DFT results

LaMoO4 (010) (C2/c, No. 15), 5.7 Å film / PET-OMat-S (machine-learned potential) / γ_surf: 0.78 J/m²
Mg4ZnIn5 (101) (P4/mmm, No. 123), 12.6 Å film / r2SCAN (remark: doubtful) / D(E) averaged from about 0.2 eV below to about 0.2 eV above E_F: 0.375 states/eV per atom
MgIrGe (100) (P4/nmm, No. 129), 8.2 Å film / HSE12 / calculated bandgap: 0.00 eV
CsNa2H3 (Immm, No. 71) / r2SCAN / calculated bandgap: 3.42 eV
TiTe (P4/nmm, No. 129), free-standing 2D crystal, 1 layer / HSE06+D3(BJ) (remark: doubtful: it includes the strain energy of another functional's geometry) / formation energy from the elements: -0.58 eV per atom
LaNiSnSi (001) (Cmcm, No. 63), 8.6 Å film / SOGGA (remark: doubtful: it includes the strain energy of another functional's geometry) / γ_surf: 1.27 J/m²
Ga5AlP5As (P1, No. 1), O_P (site 4 of 5), 1 in 10 / HSE06 / calculated largest spacing between adjacent energy levels near the Fermi level: 0.252 eV / calculated highest occupied to lowest unoccupied eigenvalue gap: 0.136 eV / cell spin magnetic moment: 1 Bohr magnetons / largest local spin magnetic moment μ_spin: 0.341 Bohr magnetons
In5Al2As4Sb3 (Cm, No. 8), Ga_Al (next to 3 As and 1 Sb), 1 in 6 / MACE-MPA-0 (machine-learned potential) / substitutional energy: 0.09 eV
ScZr2In3 (010) (Cmmm, No. 65), 13.3 Å film / HSE06 / work function φ: 3.92 eV
Ca2Pb (100) (Pnma, No. 62), 14.7 Å film / r2SCAN (remark: doubtful: it includes the strain energy of another functional's geometry) / γ_surf: 0.62 J/m²
Y4As2SbBi (P2/m, No. 10) / r2SCAN / cell volume per atom: 27.6 Å³/atom
NbRh2Al3 (P4/mmm, No. 123), Hg_Al (8-fold site), 1 in 12 / r2SCAN (remark: doubtful) / substitutional energy: 3.21 eV
AgCu2GaS4 (Pmn21, No. 31), Cd_Ga, 1 in 4 / PBEsol / D(E) averaged from about 0.4 eV below to about 0.4 eV above E_F: 0.639 states/eV per atom
pyrochlore In2Ir2O7 / HSE06 / D(E) averaged from about 0.4 eV below to about 0.4 eV above E_F: 0.452 states/eV per atom
δ′-Ti2N (I41/amd, No. 141), Si_Ti, 1 in 20 / r2SCAN+SOC / D(E) averaged from about 0.4 eV below to about 0.4 eV above E_F: 0.470 states/eV per atom
LiZnPO4 (100) (I-4, No. 82), 9.5 Å film / HSE06 / average nearest-neighbor distance: 1.637 Å / film thickness (nucleus to nucleus): 8.896 Å / shortest interatomic distance: 1.487 Å
Cu9GaAl2 (P4/mmm, No. 123), Pb_Al, 1 in 8 / LDA / D(E) averaged from about 0.4 eV below to about 0.4 eV above E_F: 0.278 states/eV per atom
ZrCoC (10-10) (P-62m, No. 189), 20.6 Å film / HSE06 (remark: doubtful: it includes the strain energy of another functional's geometry) / γ_surf: 2.27 J/m²
LaPt2PdSi2 (11-20) (P-3m1, No. 164), 10.5 Å film / HSEsol / D(E) averaged from about 0.2 eV below to about 0.2 eV above E_F: 0.342 states/eV per atom
HfTa3Mn2Au18 (I4mm, No. 107) / N12 / D(E) averaged from about 0.4 eV below to about 0.4 eV above E_F: 1.132 states/eV per atom / spin polarisation in the vicinity of the Fermi level: -20.04 % / largest local spin magnetic moment μ_spin: 3.976 Bohr magnetons
Ta3ZnC2 (P63/mmc, No. 194), Ti_Ta (6-fold site), 1 in 24 / r2SCAN / a-axis lattice constant: 3.139 Å / c-axis length: 18.55 Å / mean dopant-site bond length (CN = 6): 2.230 Å / volume change per atom: -0.264 %
CuSbSe (Pmn21, No. 31) / PET-MAD-S 1.6 (machine-learned potential) / bulk modulus B_0: 68 GPa
GdMnSb2O8 (P2, No. 3) / PBEsol / formation energy from the elements: -1.90 eV per atom
MgZrPtPd (F-43m) / PET-OMAD-S (machine-learned potential) / longitudinal wave velocity of the polycrystalline aggregate: 4.322 km/s / polycrystalline transverse sound velocity: 1.924 km/s / Debye temperature from elastic constants: 251.9 K
LaRhGe2 (001) (Cmcm, No. 63), 4.3 Å film / r2SCAN+D3(BJ)-ATM / D(E) averaged from about 0.2 eV below to about 0.2 eV above E_F: 0.788 states/eV per atom
CuTeSeCl (P21/c, No. 14), free-standing 2D crystal, 3 layers / rVV10 (remark: doubtful) / average electron effective mass: 1.55 m_0
CdZn3Se2Te2 (Amm2), neutral Cd vacancy, 32-atom cell / PBEsol (remark: doubtful) / calculated largest spacing between adjacent energy levels near the Fermi level: 0.601 eV
RuRh2NiAl4 (110) (P4mm, No. 99), 4.2 Å film / r2SCAN / calculated bandgap: 0.00 eV
TiPd4Au3 (C2/m, No. 12) / r2SCAN / D(E) averaged from about 0.4 eV below to about 0.4 eV above E_F: 0.489 states/eV per atom
GaIn3P3As (Pm, No. 6) / M08-SO / calculated bandgap: 2.46 eV
trirutile Fe2TeO6, N_O (site 2 of 2), 4.17% N / PBEsol / D(E) averaged from about 0.4 eV below to about 0.4 eV above E_F: 0.510 states/eV per atom / spin polarisation in the vicinity of the Fermi level: -42.18 % / cell spin magnetic moment: 9.554 Bohr magnetons / largest local spin magnetic moment μ_spin: 1.246 Bohr magnetons
Nb3B4 (Immm, No. 71) / r2SCAN+rVV10 / cell volume per atom: 10.4 Å³/atom; vs expt.: volume 10.97 Å³/atom (diffraction)